Calculated properties

According to DFT (LDA), C4H8N2O4 (C2/m) (+3.6% shear, axes [100] and [010]) (remark: doubtful) has an electron effective mass m* of 1.77 m0.

According to LAK, Ba2SH2 (I4/mmm) has an electron effective mass m* of 0.58 m0.

At the DFT (r2SCAN) level, C16H28N2S2Zn (C2) shows an electron effective mass m* of 3.27 m0.

At the DFT (PBEsol) level, WZ indium phosphide (+2.25% shear, axes [0001] and [1-100]) shows an electron effective mass m* of 0.05 m0. Experimentally, InP (P63mc) has an electron mass of 0.093 m_e (nanostructure, in the basal plane, magneto-photoluminescence up to 29 T).

At the v2-sregTM level, rhombohedral double perovskite Ba2BiTaO6 shows an electron effective mass m* of 0.52 m0.

At the hybrid DFT (HSE06) level, Rb2ZnSnTe4 (I-42m) (uniaxial strain ∥ [001]: -1.5%) shows an electron effective mass m* of 0.34 m0.

According to hybrid DFT (HSE06), AuAlSiSe4 (I-4) has an electron effective mass m* of 0.19 m0.

At the DFT (r2SCAN) level, CdTiWO6 (P-31c) shows an electron effective mass m* of 1.49 m0.

At the DFT (r2SCAN) level, InTaO4 (Cmcm) (-0.8% biaxial strain in the (001) plane) shows an electron effective mass m* of 0.57 m0.

According to HSE06+D3, C10H5Cl2NO2 (P-1) (under 2 GPa pressure) (remark: doubtful) has an electron effective mass m* of 5.68 m0.

At the hybrid DFT (HSE06) level, Cu2HgSiSTe3 (Cm) shows an electron effective mass m* of 0.19 m0.

At the optB88-vdW level, TlI-type tin monosulfide (+1% isotropic strain within the (010) plane) shows an electron effective mass m* of 0.23 m0. In the lab, unstrained SnS (Pnma) shows an electron mass of 0.45 m_e (density-of-states, approximate).

At the N12-SX level, Mg3NiO4 (Cmmm) (remark: doubtful) shows an electron effective mass m* of 1.89 m0.

According to DFT (r2SCAN), Na2H4InO4Br (P4/nmm) has an electron effective mass m* of 0.43 m0.

At the rVV10 level, C7H3ClN2O2 (P-1) (+1.5% biaxial strain in the (001) plane) (remark: doubtful) shows an electron effective mass m* of 7.01 m0.

At the TASK level, BaIn2O4 (R-3m) shows an electron effective mass m* of 0.49 m0.

At the DFT (r2SCAN) level, Ca2WSeO8 (P2/c) (uniaxial strain ∥ [100]: +1.5%) shows an electron effective mass m* of 1.05 m0.

According to DFT (PBEsol), AlGaO3 (C2/c) (under biaxial strain of +1.6% in the (001) plane, other dimensions fixed) has an electron effective mass m* of 0.31 m0.

At the PBEsol+D3(BJ) level, GeS2 (germanium disulfide) (P42/nmc) (under 3 GPa pressure) shows an electron effective mass m* of 0.23 m0.

At the mTASK level, AuScO2 (R-3m) shows an electron effective mass m* of 0.63 m0.

According to TASK, C8H32N4O16P4 (I-4) has an electron effective mass m* of 1.12 m0.

At the DFT (r2SCAN) level, CuAlSnSe4 (Imma) shows an electron effective mass m* of 0.13 m0.

According to rVV10, C5H8N4O4 (Cc) has an electron effective mass m* of 4.30 m0.

At the DFT (PBEsol) level, Pb6CdSe7 (I4/mmm) shows an electron effective mass m* of 0.14 m0.

According to rVV10, CS2 (carbon disulfide) (P42/mnm) has an electron effective mass m* of 1.02 m0.

According to DFT (PBEsol), InScAl2N4 (I-4m2) (in the unit cell of YScAl2N4) has an electron effective mass m* of 0.19 m0.

According to TASK, C8H4As2 (P21/c) (remark: doubtful) has an electron effective mass m* of 1.90 m0.

According to DFT (r2SCAN), In2GaBNP3 (P1) has an electron effective mass m* of 0.16 m0.

At the r2SCAN+D3(BJ) level, Au2Bi2O2SSe (P4mm) shows an electron effective mass m* of 0.26 m0.

According to DFT (LDA), vacancy-ordered double perovskite Rb2SeBr6 has an electron effective mass m* of 0.39 m0.

At the mTASK level, CsAgCdTe2 (I-4m2) shows an electron effective mass m* of 0.32 m0.

At the WC level, Ca4AsS2Cl (I4/mmm) (remark: doubtful) shows an electron effective mass m* of 0.39 m0.